Computed values

When unstrained Hf3Ni2Si3 (Cmcm) is measured, the volume is 15.35 Å³/atom (diffraction). At the DFT (r2SCAN) level, Hf3Ni2Si3 [Cmcm] (+1.6% biaxial strain in the (010) plane) shows a cell volume per atom of 15.3 A^3/atom.
According to DFT (PBEsol), Ca2Bi2O5 [P21/c] has a cell volume per atom of 15.5 A^3/atom.
Experiment gives La2O2Te (I4/mmm) a volume of 22.13 Å³/atom (diffraction). At the RPBE level, lanthanum oxytelluride [I4/mmm] shows a cell volume per atom of 23.2 A^3/atom.
According to WC, Ga3AlPBi3 [Cm] has a cell volume per atom of 29.1 A^3/atom.
Experimentally, NaZnF3 (Pnma) has a volume of 11.72 Å³/atom (293 K, diffraction). According to SevenNet-0 (machine-learned potential), NaZnF3 [Pnma] has a cell volume per atom of 12.3 A^3/atom.
At the DFT (PBE) level, Au2ZnGeS4 [I-42m] (under an applied pressure of 4.5 GPa) shows a cell volume per atom of 20.6 A^3/atom.
According to PET-MAD-S 1.6 (machine-learned potential), KAu3S2 [C2/m] (+1.5% [001] uniaxial strain) has a cell volume per atom of 26.6 A^3/atom.
In the lab, Cu2CdSnSe4 (I-42m) shows a volume of 24.26 Å³/atom (diffraction). At the DFT (r2SCAN) level, stannite copper cadmium tin selenide shows a cell volume per atom of 24.5 A^3/atom.
At the DFT (r2SCAN) level, In2Al2S5O [C2] shows a cell volume per atom of 17.9 A^3/atom.
At the PET-MAD-S 1.6 (machine-learned potential) level, ZrWMo2N4 [P2/m] ((010) plane strained biaxially by -1%) shows a cell volume per atom of 10.4 A^3/atom.
According to DFT (LDA), niobium phosphide [I41md] has a cell volume per atom of 15.4 A^3/atom.
According to MACE-MPA-0 (machine-learned potential), La2YAlO6 [C2/m] has a cell volume per atom of 13.3 A^3/atom.